Simulation summary

DFT-PBEsol gives GaAl₅N₄As₂ (P3m1, No. 156) (under biaxial strain of +3% in the (0001) plane) an electronic density of states near the Fermi level (within about 0.4 eV) of 0.093 states/eV per atom.

DFT-PBE predicts that Zn₄Sn₂SiGeO₁₂ (R3, No. 146) (external pressure of 5 GPa) has a unit-cell edge length a of 5.132 angstrom, a c-axis lattice parameter of 26.89 angstrom, a volumetric mass density of 6.429 g/cm³, a nearest-neighbor distance averaged over all atoms of 1.908 angstrom, a smallest first-neighbour distance of zinc of 1.970 angstrom and a maximum first-shell bond length around zinc of 2.008 angstrom.

PET-OMAD-S (machine-learned potential) gives In₃GaP₂As₂ (P-4m2, No. 115) a G_VRH of 29.36 GPa, an aggregate Young's modulus Y (VRH) of 76.03 GPa, a second-order elastic constant C11 of 107.8 GPa, a second-order elastic constant C12 of 28.08 GPa, a second-order elastic constant C13 of 49.40 GPa and a second-order elastic constant C33 of 86.53 GPa.

DFT (LDA) gives the gold strontium tin oxide Au₂SrSnO₄ (P-3m1, No. 164) (under biaxial strain of +1.2% in the (10-10) plane) (remark: doubtful: the average over energy may be far from the value at the Fermi level itself, and can even change the other way) an electronic density of states near the Fermi level (within about 0.2 eV) of 0.684 states/eV per atom.

DFT-PBE gives the hafnium vanadium oxide HfV₃O₈ (Cmmm, No. 65) an enthalpy of formation of -2.62 eV atom⁻¹.

rigid-ion Morse (force field) predicts that the barium titanium tin oxide Ba₂TiSnO₆ (P4/mmm, No. 123) (under biaxial strain of -0.75% in the (001) plane) has a mean atomic volume of 13.3 Å³/atom.

PBE0@PBE gives GaBN₂ (Pmm2, No. 25) a calculated direct band gap of 4.449 eV.

PBE+D3(BJ) predicts that PtSe2 (Pa-3) has a calculated bandgap of 0.00 eV. As measured, PtSe2 (1T, P-3m1) has a band gap of 0.62 eV (film, bilayer, scanning tunneling spectroscopy).

DFT-PBE predicts that magnesium orthosilicate (Mg₂SiO₄) (I4/mmm, No. 139) has a calculated bandgap of 3.54 eV. When Mg2SiO4 (Pnma) is measured, the optical gap is 8.4 eV (optical absorption and reflectivity).

DFT-PBEsol gives HgZn₄S₃Se₂ (Cm, No. 8) (under biaxial strain of +1% in the (0001) plane) a mean atomic volume of 21.9 Å³/atom.

DFT-PBE predicts that CSi₃ (R3, No. 146) has a mean atomic volume of 14.9 Å³/atom.

DFT-PBEsol gives TiAu2 (I4/mmm) a mean atomic volume of 16.4 Å³/atom. In experiments on TiAu2 (I4/mmm), the volume is 16.74 Å³/atom (diffraction).

HSE06@PBE gives K₂S₂O₄ClF (Pm, No. 6) (uniaxial strain ε = -1% along [100]) a calculated bandgap of 2.70 eV.

PET-MAD-S 1.6+D3(BJ) (machine-learned potential) predicts that MgZnCl4 (P-4m2) (remark: without LO-TO splitting) has a highest-frequency Γ mode without LO–TO splitting of 412 1/cm.

DFT-PBEsol predicts that the magnesium cadmium gallium oxide MgCdGa₄O₈ (F-43m, No. 216) has a volumetric mass density of 5.856 g/cm³, a nearest-neighbor distance averaged over all atoms of 2.009 angstrom, a unit-cell edge length a of 8.511 angstrom and a ⟨dNN⟩ (Ga site, 6-fold coordination) of 2.011 angstrom.

DFT-PBEsol gives intermetallic CoAl₃ (P4/mmm, No. 123) (under biaxial strain of +2.4% in the (001) plane) (remark: without LO-TO splitting) a highest-frequency Γ mode without LO–TO splitting of 312 1/cm.